Simulation summary

With vdW-DF, we obtain for ZnSiO3 (R3c) a hole conductivity effective mass (directional harmonic mean) of 2.177 m_0.

With RS-DDH, we obtain for NaCdI3 (R-3) (+2% (0001) biaxial strain, out-of-plane dimension fixed) a calculated minimum direct band gap of 3.784 eV.

Calculations on AlAsSSe3 (P1) (+1.6% strain along [010], no Poisson relaxation) with HISS yield a calculated band gap of 2.47 eV.

Experiment gives unstrained Nb3Au2 (I4/mmm) a volume of 17.34 Å³/atom (diffraction). With DFT-r2SCAN, we obtain for Nb3Au2 (I4/mmm) ((001)-plane biaxial strain: -1%) a volume per atom of 17.5 Å^3/atom.

With rev-vdW-DF2, we obtain for HfTiS3Se (Cm) a volume per atom of 21.1 Å^3/atom.

With r2SCAN+rVV10, we obtain for C3H20N4S10 (Fmm2) (remark: doubtful) a hole conductivity effective mass (directional harmonic mean) of 4.217 m_0.

Calculations on CsClF6 (R-3) with DFT-HSE06 yield a volume per atom of 18.3 Å^3/atom.

Calculations on YHCl2 (P63/mmc) (uniaxial strain ∥ [1-100]: +1%) with rVV10 yield a volume per atom of 19.8 Å^3/atom.

With DFT-PBEsol, we obtain for D022 NbPd3 (I4/mmm) (+2.4% biaxial strain in the (001) plane) a DOS within ~0.2 eV of EF of 0.496 states/eV per atom, an average Fermi velocity of 4.355 10⁵ m/s, a strain-induced change in total energy of 15.38 meV atom⁻¹ and an average in-plane stress (σxx + σyy)/2 (tensile > 0) of 6.612 GPa.

With GFN1-xTB (tight binding), we obtain for Ti2V2C3 (R3m) ((0001)-plane biaxial strain: -1%) a volume per atom of 9.9 Å^3/atom.

With DFT-PBEsol, we obtain for AgGaSe2 (P-4m2) an energy relative to the I-42d ordering of 32.15 meV atom⁻¹.

Calculations on Mg2Pb3S3Se2 (Imm2) with DFT-PBEsol yield a volume per atom of 23.7 Å^3/atom.

Calculations on Rb2TeBr2Cl2I2 (C2/m) (uniaxial strain ∥ [010]: -4.5%) with DFT-PBEsol yield a hole conductivity effective mass (directional harmonic mean) of 1.202 m_0, a strain-induced change in total energy of 2.289 meV atom⁻¹ and a uniaxial stress σ (positive in tension) of -0.387 GPa.

With DFT-HSE06, we obtain for SrO2 (C2/c) (applied [010]–[001] shear of +2.25%) (remark: doubtful: the differences between the cells may be largely numerical noise or rounding) a hole conductivity effective mass (directional harmonic mean) of 1.608 m_0.

With DFT-r2SCAN, we obtain for GaB4As3PSb (P1) ((100)-plane biaxial strain: -1%) a hole conductivity effective mass (directional harmonic mean) of 0.217 m_0, a strain-induced change in total energy of 2.912 meV atom⁻¹ and an average in-plane stress (σxx + σyy)/2 (tensile > 0) of -2.978 GPa.

Calculations on GePb4C4Sn (I-4) with PET-OMat-S (machine-learned potential) yield a formation energy of 1.16 eV atom⁻¹.